TiHfO4 (100) (I-4m2) (7.7 Å thick film) was studied in rSCAN (remark: doubtful: it includes the strain energy of another functional's geometry), where its E_surf equals 0.9 J m-2. Tellurium-site sulfur (site 3 of 3) in BiSb3Se3Te3 (Cm) (substituted fraction x = 1/9) was studied in HSE06@PBE, where its calculated largest energy gap near the Fermi level equals 0.492 eV and its calculated energy gap between occupied and unoccupied states equals 0.492 eV. Within LDA, a neutral vacant germanium site in GeSi3 (P3m1) ((0001)-oriented, in-plane biaxial strain of -1.5%, supercell size 36 atoms) is found to have a calculated energy gap between occupied and unoccupied states of 0.000 eV. A neutral vacant phosphorus site in a sheet of FePS3 (supercell size: 30 atoms) was studied in PBEsol, where its calculated largest energy gap near the Fermi level equals 0.286 eV and its calculated energy gap between occupied and unoccupied states equals 0.286 eV. Within WC, TlCsClI (110) (P4mm) (3.4 Å thick film) is found to have an electron affinity χ of 1.9 eV. Within r²SCAN, fluorine-site oxygen in MgF2 (P3121) (16.7% O doping) is found to have a total magnetic moment per cell of 1 μ_B and a largest local spin magnetic moment μ_spin of 0.748 μ_B. Within PET-OMAD-S (machine-learned potential), cubic ZrN (001) (11.4 Å thick film) is found to have an E_surf of 1.5 J m-2. CdAgAsS3 (Cc) was studied in r²SCAN, where its mean separation ⟨d⟩ between cadmium and its 4 closest neighbors equals 2.582 Å. Within LDA, Mg3Al2Si3N8 (Pm) is found to have an enthalpy of formation of -1.4 eV/atom. Within MACE-MPA-0 (machine-learned potential), VCoP2 (11-20) (P63/mmc) (6.6 Å thick film) is found to have an E_surf of 1.8 J m-2. Within LDA, Ti5Te4 (I4/m) is found to have an electronic density of states near the Fermi level (within about 0.4 eV) of 0.876 states/eV per atom. Within r²SCAN+D3(BJ)-ATM, a neutral C vacancy (site 4 of 8) in ZrSnC2 (P3m1) (48-atom cell) (remark: doubtful) is found to have a total magnetic moment per cell of 1.976 μ_B. Within LDA, Cd2TiSnO6 (R3) is found to have a hole effective mass m_h* harmonically averaged over directions of 1.169 m_e, a Hill-averaged shear modulus G_H of 50.11 GPa, an E_VRH of 136.3 GPa, a frequency of the highest optical mode at Γ in the computed cell of 661.2 cm⁻¹, a CdTiO3–CdSnO3 mixing energy (R-3 endmembers as reference) of 28.56 meV per atom and a Poisson's ratio from the Hill-averaged bulk and shear moduli of 0.360. CdSb (100) (Pbca) (12.8 Å thick film) was studied in PBEsol+D3(BJ), where its ionization potential equals 4.6 eV. The (010) surface of NaCoF4 (Cmmm) (14.2 Å film) was studied in PBEsol+U, where its ionization potential equals 8.5 eV. Zn2CdSe3 (11-20) (P3m1) (6.2 Å thick film) was studied in HSE06@PBE, where its ionization potential equals 6.4 eV. Within WC, ZrHfN2 (11-20) (P-6m2) (6.3 Å thick film) is found to have an electronic density of states near the Fermi level (within about 0.2 eV) of 0.569 states/eV per atom. A two-dimensional (2D) nanosheet of Ga6TeSe2S3 was studied in PBE, where its mean distance to the closest neighbouring atom equals 2.458 Å, its height difference Δz between the highest and lowest atoms equals 4.938 Å, its length of lattice vector a equals 6.553 Å, its mean separation ⟨d⟩ between selenium and its 3 closest neighbors equals 2.472 Å and its mean separation ⟨d⟩ between tellurium and its 3 closest neighbors equals 2.650 Å. Within PBEsol, titanium-site niobium (next to 6 N) in Ti4CN3 (Pm-3m) (12.5% Nb doping) is found to have a length of lattice vector a of 4.250 Å, an average distance from the dopant site to its 6 nearest neighbors of 2.158 Å and a volumetric strain based on volume per atom of 1.658 %. W3MoGe2Si6 (Imm2) was studied in PBE, where its enthalpy of formation equals -0.3 eV/atom. Within r²SCAN, TiWO4 (100) (I-4m2) (3.9 Å thick film) is found to have an electronic density of states near the Fermi level (within about 0.2 eV) of 0.462 states/eV per atom. AlBN2 (Cm) was studied in PBEsol, where its length of lattice vector a equals 5.648 Å, its unit-cell edge length b equals 2.714 Å, its cell length c equals 4.829 Å, its ρ_calc equals 3.039 g/cm³, its mean distance to the closest neighbouring atom equals 1.587 Å and its mean separation ⟨d⟩ between aluminum and its 4 closest neighbors equals 1.862 Å. CrPS4 (C2/m) was studied in r²SCAN+rVV10, where its hole effective mass m_h* harmonically averaged over directions equals 1.091 m_e and its largest local spin magnetic moment μ_spin equals 2.969 μ_B. As measured, it has an ordered moment of 2.8 μB (for Cr, 3 K, neutron powder diffraction). Ti3Nb2N5 (C2/m) was studied in PBEsol, where its electronic density of states near the Fermi level (within about 0.4 eV) equals 0.422 states/eV per atom.